compound, space group, functional, result, expt.
K2IrCl6, Fm-3m, PBE, maximum local magnetic moment 0.52 μB; saturation magnetic polarisation Js 0.05 T; spin polarization ratio at the Fermi energy (absolute value) 98 %; magnetic energy difference ΔE = E_other − EFM (lowest-energy other order) 19 meV per magnetic atom, ordered moment = 0.8 μB (for Ir)
BaMnO2, Ima2, HSE06, theoretical direct band gap 2.76 eV, -